With HSE06@PBE, we obtain for wurtzite MgSe in P63mc a calculated smallest direct gap of 3.561 eV. Experiment gives MgSe (zinc blende, F-43m) a band gap of 4.05 eV (300 K).

Calculations on chalcopyrite CGSe in I-42d with HSE06 yield a calculated smallest direct gap of 1.308 eV. Measurements on CuGaSe2 (I-42d) find a band gap of 1.68 eV (chalcopyrite).

With HSE06@PBE, we obtain for a (100) slab of Ga1 In2 P3 in Imm2 (d_slab = 8.1 Å) a calculated smallest direct gap of 2.083 eV.

Calculations on the (010) surface of MgCd3O4 in Cm (8.9 Å film) with r2SCAN yield a calculated smallest direct gap of 1.312 eV.

Calculations on delafossite CuRhO2 with HSEsol yield a calculated smallest direct gap of 2.940 eV.

With LDA, we obtain for a (11-20) slab of Ge1 Si1 Sn2 in P3m1 (film thickness: 6.4 Å, termination: H) a calculated smallest direct gap of 1.673 eV.

Calculations on a (11-20) slab of 3R-silver indium oxide (d_slab = 9.9 Å) with vdW-DF-cx yield a calculated smallest direct gap of 0.488 eV. As measured, bulk AgInO2 (3-layer polytype, R-3m) has a smallest direct gap of 3.0 eV (powder, diffuse reflectance).

With LDA, we obtain for a (11-20) slab of C2 In1 V1 in R3m (d_slab = 6.8 Å) (remark: doubtful: the gap is so narrow that the bands may be crossed or inverted) a calculated smallest direct gap of 0.368 eV.